Computed values

A 2D form of rhombohedral BiSbSe3 in R3m (N = 3 layers) was studied in PBE+D3(BJ) (remark: doubtful), where its ionization energy equals 5.36 eV.

A neutral native sulfur interstitial in trigonal ordered W0.5Mo0.5S2 in P-3m1 (48-atom host supercell) was studied in HSE06, where its calculated max. energy gap near EF equals 0.786 eV and its calculated E_gap (HOMO-LUMO) equals 0.786 eV. Measurements on undoped W0.5Mo0.5S2 (alloy, P63/mmc) find a band gap of 1.4 eV (photoluminescence at ambient conditions).

Within WC, the (110) surface of NbTaMo2 in Fm-3m (6.8 Å film) is found to have a N(E) within ~0.2 eV of EF of 1.147 states/eV per atom.

The (111) face of L12 Ni3Fe (8.1 Å thick film) was studied in GGA-PBEsol, where its N(E) within ~0.2 eV of EF equals 0.832 states/eV per atom and its max. atomic spin moment ms equals 2.888 μ_B.

The (010) face of orthorhombic In5NP3As in Imm2 (6.1 Å thick film) was studied in LDA, where its ionization energy equals 5.00 eV.

BiTaSe4 in Cm was studied in PBE+D3(BJ), where its ΔHf equals -0.41 eV per atom.

The (11-20) face of trigonal SnPb2SeTe2 in P-3m1 (4.4 Å thick film) was studied in r²SCAN, where its ionization energy equals 4.70 eV.

Within r²SCAN, a neutral native nitrogen interstitial in hexagonal ordered W0.25Mo0.75N in P-6m2 (32-atom host supercell) is found to have a N(E) within ~0.4 eV of EF of 0.349 states/eV per atom.

Within GGA-PBEsol, the (010) face of monoclinic CdAl2SnSb4 in Cm (4.5 Å thick film) is found to have a calculated VBM–CBM gap of 0.91 eV.

Within HSE06+D3(BJ), the (100) face of tetragonal ordered AlP0.6Sb0.4 in I-4m2 (8.1 Å thick film) is found to have an ionization energy of 5.36 eV.

Within GGA-PBEsol, a neutral interstitial hydrogen atom in rhombohedral TiNbCN in R3m (28-atom supercell, referenced to the pure elements) is found to have a formation enthalpy of 1.55 eV.

Within PET-OMat-S (machine-learned potential), the (11-20) face of rhombohedral Hg2PBr in R3m (6.4 Å thick film) is found to have a surface formation energy of 0.04 J m⁻².

P substituting for Se (site 2 of 3) in Zn2SeTe in P3m1 (1 in 9) was studied in r²SCAN (remark: doubtful: it includes the strain energy of another functional's geometry), where its energy of substitution equals 1.83 eV.

Within LDA, hexagonal LaCl3 in P63/m is found to have a ΔHf of -2.68 eV per atom. In experiments on LaCl3 (P63/m), the formation enthalpy is -253.1 kcal/mol (298 K).

Hf6Al2CN in C2/m was studied in r²SCAN, where its ΔHf equals -0.91 eV per atom.

Within HSE06, a 2D form of CrSiTeS2 (remark: not the ground state) is found to have a calculated VBM–CBM gap of 1.68 eV.

Within GGA-PBEsol, a neutral vacant cadmium site (site 1 of 2) in rhombohedral Cd2TiSnO6 in R3 (40-atom supercell, referenced to the pure elements) is found to have a formation enthalpy of 5.29 eV.

Within GGA-PBE, trigonal RbK2AgCr2O8 in P-3m1 is found to have a theoretical density of 3.477 g/cm^3, a mean distance to the closest neighbouring atom of 1.957 Å, a unit cell dimension a of 5.989 Å, a c of 7.742 Å, an avg. NN distance (K) of 2.684 Å and an avg. NN distance (Rb) of 3.029 Å.

Within r2SCAN+D4, a neutral tellurium-on-sulfur antisite in trigonal Cd3SSeTe in P3m1 (biaxially strained by -1.5% in the (0001) plane (ordered-cell indices), supercell of 24 atoms, chemical potentials of the pure elements) (remark: doubtful: it includes the strain energy of another functional's geometry) is found to have a formation enthalpy of 0.74 eV.

Within GGA-PBEsol, the (010) surface of In3PAsSb in Imm2 (8.7 Å film) is found to have a surface formation energy of 0.51 J m⁻².

Within GGA-PBE, substitutional germanium on the antimony site in tetragonal B2SbAs in P-4m2 (sublattice concentration 1/8) is found to have a unit cell dimension a of 3.545 Å, a c of 5.045 Å, an average distance from the impurity site to the 4 nearest atoms of 2.112 Å and a change in cell volume per atom of -1.784 %.

monoclinic GeHfSiO6 in P2 was studied in GGA-PBE, where its ΔHf equals -2.55 eV per atom.

Within HSE06, rock salt PbTe in Fm-3m is found to have a calculated VBM–CBM gap of 1.15 eV. As measured, PbTe (Fm-3m) has a band gap of 0.31 eV (rock salt, 300 K).

Within LDA, the (11-20) face of trigonal B4N3P in P3m1 (5.4 Å thick film) (remark: doubtful: it includes the strain energy of another functional's geometry) is found to have a surface formation energy of 0.24 J m⁻².